First-principles data

Na2HOCl (P4mm, #99) by r2SCAN+D3(BJ) → crystal density 2.191 g/cm^3, mean nearest-neighbour (NN) spacing 1.868 Å, lattice parameter along the a axis 4.520 Å, length of lattice vector c 3.651 Å, mean distance between the sodium site and the 2 closest atoms 2.280 Å
Hf4CN (I-4m2) by WC → density of electronic states g(E) within roughly 0.2 eV on either side of the Fermi level 0.397 states/eV per atom
RbAlS2 (C2/c, #15) by r2SCAN+D4 → average high-frequency dielectric constant 3.280, static refractive index n(0) averaged over directions 1.811
GdCuOSe (P4/nmm, #129), +1.5% uniaxial strain along [100] by DFT (PBEsol) → length of lattice vector c 8.506 Å, crystal density 8.099 g/cm^3, mean nearest-neighbour (NN) spacing 2.362 Å, minimum first-shell distance around Se 2.474 Å, maximum first-shell bond length around selenium 2.482 Å, mean transverse normal strain -0.455 %; vs expt.: unstrained GdCuOSe (P4/nmm): c = 8.677 Å